First-principles data

crystal; space group; lab value; method; formation energy per atom [eV/atom]
Ir3Sm5; P4/ncc, #130; -; DFT-r2SCAN; -0.77
Bi2Sb3; Cm; -; r2SCAN+rVV10; -0.01
monoclinic perovskite MnBiO3; C2/c, #15; -; PBE0; -1.49
TaBa5N4F2; Amm2, #38; -; DFT-r2SCAN; -1.80
MoIrTe4; P1, #1; -; r2SCAN+rVV10; -0.26
SbAs; R3m, #160; -; OFR2; -0.01
Ru3Sn7; Im-3m; -; LAK; -0.04
D8m V5Si3; -; formation enthalpy = -395 kJ/mol, or -0.512 eV/atom; PBE0; -0.69
1T-TiS2; P-3m1, #164; formation enthalpy = -407 kJ/mol, or -1.406 eV/atom (powder, thermochemical tables of Kubaschewski et al.); r2SCAN0; -1.56
Pt2B; P63/mmc; -; r2SCAN0; -0.27
C13H9N4S3; P-1; -; r2SCAN+rVV10; 0.09
Fr2AlF6; Fm-3m; -; DFT-r2SCAN; -3.04
Y2La2Ge2N; I4/mmm, #139; -; DFT-r2SCAN; -1.23
KCu2S2O10H2; C2/m, #12; -; DFT-r2SCAN; -1.29
Np2BiN2; I4/mmm, #139; -; DFT-r2SCAN; -1.38
Sr4PS2; Cmcm, #63; -; r2SCAN+rVV10; -1.81